First-principles data

Q: What does DFT-HSE06 give for NbO (Pm-3m) (+0.5% uniaxial strain along [111]) (remark: without LO-TO splitting)?
A: The highest zone-center phonon frequency is 509 cm-1.

Q: What does DFT-PBEsol give for tetragonal HfNi2Si2 (I4/mmm) (under 10 GPa) (remark: without LO-TO splitting)?
A: The highest zone-center phonon frequency is 564 cm-1.

Task: estimate the DFT-PBEsol result for tetragonal K2Ca2BiAs (P4mm) (ε_biax = +0.75% in the (001) plane) (remark: without LO-TO splitting).
Answer: highest zone-center phonon frequency 205 cm-1

Task: estimate the DFT-HSE06 result for orthorhombic elemental gallium (Cmcm) (remark: without LO-TO splitting).
Answer: highest zone-center phonon frequency 190 cm-1
As measured, Ga (Cmce) has a highest zone-centre phonon of 246 cm⁻¹ (Raman scattering).